| Compound | Symmetry | System | experiment | Method | Remark | Result |
|---|---|---|---|---|---|---|
| trigonal AlB₃N₂As₂ | P3m1 | - | - | SCAN | - | electronic DOS in a window of about ±0.2 eV centered on the Fermi energy 0.178 states/eV per atom |
| tetragonal PbSrZr₂O₆ | P4mm | - | - | GGA-PBE | doubtful | m_h* (harmonic average over directions) 1.957 m0 |
| Li4PCl | R-3m | -3% biaxial strain in the (0001) plane | - | GW (G0W0 from PBE) | - | computed bandgap 1.84 eV |
| AsI3 | - | sheet, +2% biaxial strain in its plane | - | HSE06@PBE | - | computed minimum direct band gap 3.000 eV |
| Fe2RuNi | P2/m | - | - | SCAN | - | net magnetization 1.62 μ_B/atom |
| trigonal Y₃GaN₄ | P3m1 | at 16 GPa | - | HSE06@PBE | - | computed bandgap 2.00 eV |
| cubic SrHfO3 | Pm-3m | - | - | GGA-PBEsol | - | lowest zone-centre optic mode frequency (negative when imaginary) -57.89 1/cm |
| CdCl2-type CoCl₂ | R3̄m | - | a = 3.553, c = 17.39 Å (CdCl2 type), density 3.356 g/cm³ (hexagonal, 298 K) | rVV10 | - | lattice constant a 3.562 Å; lattice parameter c 17.05 Å; density 3.453 g/cm³; mean nearest-neighbor separation 2.455 Å |
| tetragonal Ti₂CN | P4/mmm | - | - | LAK | - | electronic DOS in a window of about ±0.2 eV centered on the Fermi energy 0.297 states/eV per atom; average electron speed at the Fermi level 6.417 10⁵ m/s |
| hexagonal Ni₃Pd | P6̄m2 | - | Ni0.75Pd0.25 (alloy, Fm-3m): saturation moment per atom 0.59 μB | WC | - | net magnetization 0.59 μ_B/atom |
| trigonal Ag₃AuI₄ | P3m1 | - | - | PBE0@PBE | - | computed bandgap 2.59 eV |
| hexagonal YGa₂ | P6/mmm | -3% uniaxial strain along [0001] | unstrained YGa2 (C32, P6/mmm): band gap 0 eV (a metal, no gap) | GGA-PBEsol | - | computed bandgap 0.00 eV |
| 2H-WSe₂ | - | at 6 GPa | WSe2 (P63/mmc) at ambient pressure: highest zone-centre phonon 310 cm⁻¹ (resonant Raman scattering) | rev-vdW-DF2 | without LO-TO splitting | highest phonon wavenumber at q = 0 (without LO–TO splitting) 312 1/cm |
| monoclinic ordered Zr₀.₂₅Ti₀.₇₅Si | Pm | +3% biaxial strain in the (100) plane | - | PET-OMAD-S (machine-learned potential) | - | volume per atom 15.9 Å^3/atom |
| tetragonal BiOBr | P4/nmm | - | volume 20.64 Å³/atom (diffraction) | MACE-MPA-0+D3(BJ) (machine-learned potential) | - | volume per atom 20.6 Å^3/atom |
| tetragonal LaYPt₄Ga₄ | P4mm | -2% biaxial strain in the (001) plane | - | GGA-PBEsol | - | out-of-plane strain normal to (001) 2.618 % |
| rhombohedral GeSb₂Te₄ | R3m | - | GeSb2Te4 (phase not stated): formation enthalpy -92 kJ/mol, or -0.136 eV/atom | optB88-vdW | doubtful: it includes the strain energy of another functional's geometry | formation energy per atom -0.11 eV/atom |
| cubic In₂O | Pn3̄m | - | - | revPBE+D3(BJ) | - | electronic DOS in a window of about ±0.2 eV centered on the Fermi energy 0.525 states/eV per atom |
| ZnCd3S4 | Cm | P1 order with 46% unlike pairs | - | Stillinger-Weber (force field) | - | volume per atom 23.5 Å^3/atom |
| cubic CoTi | Pm3̄m | - | - | GGA-PBE | doubtful: the run may have ended in a false, metastable or unconverged electronic or spin state | electronic DOS in a window of about ±0.2 eV centered on the Fermi energy 1.410 states/eV per atom; average electron speed at the Fermi level 3.135 10⁵ m/s; largest local magnetic moment (spin contribution) 0.001 Bohr magnetons |
| monoclinic GeSn₂N₄ | P2₁/m | - | - | PET-MAD-S 1.6 (machine-learned potential) | - | shear modulus (VRH average) 42.51 GPa; Hill Young's modulus E_H 115.6 GPa; polycrystalline Poisson's ratio ν (Hill average) 0.360; estimated Vickers hardness (empirical correlation) 6.419 GPa; longitudinal wave velocity of the polycrystalline aggregate 5.848 km s⁻¹; polycrystalline transverse sound velocity 2.733 km s⁻¹ |
| trigonal Hf₃Nb₃Al₆C₁₀ | P3m1 | at 10 GPa | - | GGA-PBE | - | electronic DOS in a window of about ±0.4 eV centered on the Fermi energy 0.209 states/eV per atom |
| ordered WS₀.₅Se₁.₅ | - | 2D sheet, +1% uniaxial strain in its plane, at right angles to a shortest lattice vector | - | r²SCAN | - | CBM effective mass 0.32 m0 |
| tetragonal MnFeNi₆ | P4/mmm | at 10 GPa | - | GGA-PBEsol | - | (V − V_0)/V_0 -4.228 % |